Within DD-RSH-CAM+SOC, HfTiSn2C4 (P3m1) is found to have a calculated smallest direct gap of 2.057 eV.
Within r2SCAN, Li4AgAu3Te4 (C2/m) (remark: doubtful: it relaxed to a cell whose proportions differ from the given one's by over 8%) is found to have a hole mass (harmonic mean over directions) of 0.538 m_e.
Within r2SCAN, HfTiNbGa (P4mm) is found to have a density of 9.037 g/cm³, a mean distance to the nearest neighbour of 2.823 Å, a lattice constant a of 3.365 Å, a lattice constant c of 6.311 Å and a mean distance from the Ga site to its 14 nearest neighbours of 3.043 Å.
Within optB86b-vdW, Cr3SnGe2 (P6/mmm) is found to have a density of states within about 0.2 eV of the Fermi level of 0.920 states/eV per atom.
Within HSE06, NaAgYInI6 (R3) is found to have a calculated band gap of 3.29 eV.
Within r²SCAN+D3(BJ), Ga4SiGeSe2 (I-4) is found to have a volume of 23.1 Å³ per atom.
Within PBEsol, Sb2O5 (Fdd2) is found to have a lowest optical phonon at the zone centre (negative if imaginary) of 87.68 cm⁻¹, a mean electronic relative permittivity of 4.554 and a long-wavelength refractive index (mean over directions) of 2.134. Experimentally, Sb2O5 (C2/c) has a refractive index of 2 (at 589 nm).
SrAgO2 (C2/m) (-1.2% uniaxial strain along [001]) was studied in LDA, where its energy relative to the unstrained cell equals 0.678 meV/atom and its uniaxial stress, positive in tension equals -1.093 GPa.
ZrMoV4 (F-43m) was studied in PET-OMat-S (machine-learned potential), where its shear modulus (Hill average) equals 27.15 GPa, its Young's modulus (Hill average) equals 76.91 GPa, its elastic constant C11 equals 188.9 GPa, its elastic constant C12 equals 135.0 GPa, its elastic constant C44 equals 27.27 GPa and its Poisson's ratio (Hill average) equals 0.416.
Within optB88-vdW, HfSn3O8 (P-4m2) (-0.5% uniaxial strain along [001]) is found to have an energy relative to the unstrained cell of 0.091 meV/atom and a uniaxial stress, positive in tension of -0.477 GPa.
alpha-O (C2/m) was studied in r2SCAN, where its largest spin moment on one atom equals 0.830 μB.
Within MS-B86bl, BaY (P63/mmc) is found to have a density of states within about 0.2 eV of the Fermi level of 1.743 states/eV per atom.
Within PBEsol, Au3Li (P4/mmm) is found to have a volume of 15.9 Å³ per atom. As measured, Au3Li (Pm-3m) has a volume of 15.68 Å³/atom (diffraction).
Within PBEsol, BaSr3Cl4Br4 (I4mm) is found to have a bulk modulus of 33 GPa.
BaNiZn (P63/mmc) was studied in MACE-MPA-0 (machine-learned potential), where its volume equals 25.3 Å³ per atom.
Zn2SiO4 (I-42m) was studied in LDA+U, where its calculated band gap equals 3.60 eV. As measured, Zn2SiO4 (willemite, R-3) has a band gap of 5.4 eV.